[rev-vdW-DF2] ZrTiSe2S2 (P2/m), +1.5% biaxial strain in the (100) plane: density of states within about 0.2 eV of the Fermi level = 0.131 states/eV per atom, energy relative to the unstrained cell = 3.838 meV/atom, mean in-plane stress, positive in tension = 2.012 GPa
[DFT (PBEsol)] CoNi3Se4 (P-43m), -1% biaxial strain in the (110) plane: density = 6.529 g/cm³, mean distance to the nearest neighbour = 2.286 Å, shortest distance from Se to its first shell of neighbours = 2.277 Å, longest distance from Se to its first shell of neighbours = 2.338 Å, strain normal to the (110) plane = 0.925 %
[PBEsol+DMFT] Ni2AgAl3 (P3m1): largest lasting moment of a d shell in the paramagnet = 0.090 μB, largest instantaneous moment of a d shell = 0.966 μB, mass enhancement of the quasiparticles = 1.226
[DFT (PBEsol)] Mn3WO6 (R-3), -1.5% uniaxial strain along [11-20], other dimensions held (remark: not the ground state): largest spin moment on one atom = 4.353 μB, energy relative to the unstrained cell = 2.089 meV/atom, uniaxial stress, positive in tension = -3.346 GPa [experiment: unstrained Mn3WO6 (Ni3TeO6-type, R3): ordered moment 4.2 μB (for Mn, 5 K, neutron powder diffraction)]